Computed values

We ran DFT-HSE06 on a Si-for-N substitution (Si_N) in calcium magnesium nitride (space group P-3m1) (1 in 12) and found that its computed widest gap near the Fermi level is 1.317 eV, its computed gap between filled and empty levels is 0.000 eV, its net spin moment of the cell is 1 μB and its largest spin moment on one atom is 0.214 μB. Experimentally, undoped CaMg2N2 (P-3m1) has a band gap of 3.25 eV (powder, optical reflectance). We ran HSEsol on a neutral Nb vacancy (V_Nb) in potassium niobium tin oxide K2NbSnO6 (space group Fm-3m) (40-atom cell) and found that its density of states within about 0.4 eV of the Fermi level is 0.601 states/eV per atom. When a 2D slab of HfPt2S3Se3 is calculated with DFT-r2SCAN, the lattice constant a is 3.651 Å, the lattice constant b is 18.31 Å and the height between the outermost atoms is 3.259 Å. We ran PET-OMat-S (machine-learned potential) on the (10-10) surface of MnAl5 (space group P6322) (4.1 Å film) and found that its surface energy is 1.35 J/m2. When a Mn-for-Co substitution (Mn_Co) in calcium cobalt silicide CaCoSi (space group P4/nmm) (1 in 8) is calculated with DFT-HSE06, the substitution energy is 2.04 eV. When a Bi-for-Te substitution (Bi_Te) in SrLaAgS2Te (space group Cmcm) (16.7% Bi) is calculated with DFT-r2SCAN, the computed gap between filled and empty levels is 0.000 eV. We ran DFT-r2SCAN on a neutral Th vacancy (V_Th) (4-fold site) in trithorium tetranitride (space group R-3m) (28-atom cell) and found that its mean outward shift of the defect site's first shell of neighbours is 0.273 Å and its largest shift of a host atom is 0.806 Å. We ran DFT-r2SCAN on a neutral Zn vacancy (V_Zn) (6-fold site) in magnesium zinc tin oxide MgZn3Sn2O8 (space group Imm2) (28-atom cell) (remark: doubtful) and found that its net spin moment of the cell is 2 μB. We ran MACE-MPA-0 (machine-learned potential) on Co2CuAl3 intermetallic (space group P4/mmm) and found that its lowest optical phonon at the zone centre (negative if imaginary) is 122.8 cm⁻¹. We ran PBEsol+DMFT on Mn2IrCo2PtGa2 (space group P-4m2) and found that its largest lasting moment of a d shell in the paramagnet is 3.655 μB and its largest instantaneous moment of a d shell is 3.801 μB. We ran DFT-PBEsol on a Sn-for-Cr substitution (Sn_Cr) in cubic Laves phase NbCr2 (1 in 16) and found that its substitution energy is 0.32 eV. When the (11-20) surface of Cs4ZnAs2 (space group R-3m) (6.2 Å film) is calculated with DFT-HSE06, the ionization energy is 1.92 eV. When a neutral Cu antisite on the Sn site (Cu_Sn) in a sheet of copper tin bromide Cu2SnBr6 (36-atom cell, from the pure elements) is calculated with DFT (LDA) (remark: doubtful: it includes the strain energy of another functional's geometry), the defect formation energy is 2.34 eV. We ran r2SCAN+rVV10 on the (100) surface plane of Mn2Hg5 intermetallic (space group P4/mbm) (14.6 Å film) and found that its work function is 4.20 eV. We ran DFT-r2SCAN on the (110) surface plane of Hf2CN (space group P4/nmm) (4.6 Å film) and found that its surface energy is 1.89 J/m2. When the (110) surface plane of V8Ir intermetallic (space group I4/mmm) (12.6 Å film) is calculated with DFT-PBEsol, the work function is 4.85 eV.